DFT results

## Na$_2$PtO$_6$ (R$\bar{3}$, #148), 1.5 GPa
HSE06@PBE results
theoretical band gap: 2.90 eV

## W$_2$SSe$_3$ (Pmm2, #25)
rev-vdW-DF2 results
theoretical band gap: 0.90 eV

## Bi$_2$SeTe$_2$ (R3m, #160)
SCAN results
theoretical band gap: 0.42 eV
experiment: Bi2SeTe2 (R-3m): band gap = 0.3 eV

## Pd$_3$Mn (Pm$\bar{3}$m, #221), fixed Ni$_3$Mn cell
PBE results
theoretical band gap: 0.00 eV

## wurtzite magnesium oxide (P6$_3$mc, #186)
PBE0@PBE results
theoretical band gap: 5.79 eV
experiment: MgO (Fm-3m): band gap = 7.8 eV

## TaAlN$_2$ (P$\bar{6}$, #174)
RPBE results
theoretical band gap: 0.00 eV

## gallium nitride (GaN) (P6$_3$/mmc, #194), 6 GPa
GW (G0W0 from PBE) results
theoretical band gap: 2.07 eV
experiment: GaN (wurtzite, P63mc) at ambient pressure: band gap = 3.4 eV (optical)

## PtPdSi$_2$ (Pmn2$_1$, #31), (001) plane strained biaxially by -3%
BLYP results
theoretical band gap: 0.00 eV

## SiO2 (P6222)
r2SCAN+D4 results
theoretical band gap: 6.29 eV
experiment: SiO2 (amorphous, fused silica): band gap = 9.0 eV (298 K)

## hexagonal cesium magnesium chloride (P6$_3$/mmc, #194), +1% biaxial strain in (0001), no Poisson relaxation
PBE0@PBE results
theoretical band gap: 7.14 eV
experiment: unstrained CsMgCl3 (P63/mmc): band gap = 8.5 eV

## LiLu$_2$Pt (Fm$\bar{3}$m, #225), +1.6% axial strain in the [001] direction
PBEsol results
theoretical band gap: 0.00 eV

## 3C-germanium carbide
GW (G0W0 from PBE) results
theoretical band gap: 2.29 eV

## CsPbCl$_2$Br perovskite (P4/mmm, #123), -3% axial strain in the [100] direction
PBEsol results
theoretical band gap: 1.33 eV
experiment: unstrained CsPbCl2Br (alloy, Pnma): band gap = 2.88 eV

## MgZn$_3$O$_4$ (Amm2, #38), -2.4% axial strain in the [010] direction
vdW-DF-cx results
theoretical band gap: 1.26 eV
experiment: Mg0.25Zn0.75O (alloy, wurtzite, P63mc): band gap = 3.8 eV (film, 300 K, optical absorption)

## CuAu-ordered Ga$_2$PAs
HSE06@PBE results
theoretical band gap: 1.85 eV
experiment: Ga2PAs (alloy, F-43m): band gap = 2.0 eV (300 K)

## ScInN$_2$ (R$\bar{3}$m, #166), (0001) plane strained biaxially by -2%
PBEsol results
theoretical band gap: 1.62 eV